{"formula": "D022-Ga3Ti", "case": "+0.5% equibiaxial strain in (001)", "xc": "PBEsol", "near-Fermi-level density of states (DOS, window half-width ≈ 0.2 eV) [states/eV per atom]": 0.367, "mean Fermi speed [10⁵ m/s]": 5.417, "Drude plasma energy ħω_p averaged over directions [eV]": 4.587, "ħω_p,ab [eV]": 4.748, "unscreened plasma frequency along c [eV]": 4.248, "ρ × λ (directional average) [10⁻¹⁶ Ω m²]": 14.35}
{"formula": "fcc Ca", "sg": "Fm-3m", "case": "+1% biaxial strain in the (111) plane", "xc": "PBE+D4", "near-Fermi-level density of states (DOS, window half-width ≈ 0.2 eV) [states/eV per atom]": 1.295, "mean Fermi speed [10⁵ m/s]": 3.797, "unscreened plasma frequency along c [eV]": 3.728, "ρ × λ (directional average) [10⁻¹⁶ Ω m²]": 13.78, "basal-plane resistivity scaling figure of merit (ρ0λ) [10⁻¹⁶ Ω m²]": 13.40, "out-of-plane (c-axis) ρλ product [10⁻¹⁶ Ω m²]": 14.62}
{"formula": "WC-type NbN", "sg": "P-6m2", "case": "+1% uniaxial strain along [11-20]", "xc": "r2SCAN", "near-Fermi-level density of states (DOS, window half-width ≈ 0.2 eV) [states/eV per atom]": 0.083, "strain energy Es [meV per atom]": 1.658, "uniaxial stress (tension positive) [GPa]": 4.935}
{"formula": "TiTaNbC3", "sg": "I4mm", "xc": "r2SCAN", "near-Fermi-level density of states (DOS, window half-width ≈ 0.2 eV) [states/eV per atom]": 0.315}
{"formula": "CdAg", "sg": "Pm-3m", "xc": "PBEsol", "near-Fermi-level density of states (DOS, window half-width ≈ 0.2 eV) [states/eV per atom]": 0.250, "Drude plasma energy ħω_p averaged over directions [eV]": 9.231, "ρ × λ (directional average) [10⁻¹⁶ Ω m²]": 8.882}
{"formula": "tetragonal Al2Hf", "sg": "I4/mmm, No. 139", "case": "keeping the TiAl2 lattice", "xc": "PW91", "near-Fermi-level density of states (DOS, window half-width ≈ 0.2 eV) [states/eV per atom]": 0.374, "mean Fermi speed [10⁵ m/s]": 6.110}
{"formula": "alpha-titanium", "sg": "P63/mmc, No. 194", "case": "-3.6% equibiaxial strain in (0001)", "xc": "LDA", "near-Fermi-level density of states (DOS, window half-width ≈ 0.2 eV) [states/eV per atom]": 1.121, "Drude plasma energy ħω_p averaged over directions [eV]": 3.726, "ħω_p,ab [eV]": 3.514, "unscreened plasma frequency along c [eV]": 4.118, "ρ × λ (directional average) [10⁻¹⁶ Ω m²]": 11.34, "basal-plane resistivity scaling figure of merit (ρ0λ) [10⁻¹⁶ Ω m²]": 13.59, "experiment": "unstrained Ti (P63/mmc): plasma energy = 2.52 eV (Drude fit by eye to infrared optical constants)"}
{"formula": "delta-Al3Ni2", "sg": "P-3m1", "case": "+3% uniaxial strain along [0001]", "xc": "r2SCAN", "near-Fermi-level density of states (DOS, window half-width ≈ 0.2 eV) [states/eV per atom]": 0.240, "uniaxial stress (tension positive) [GPa]": 7.996}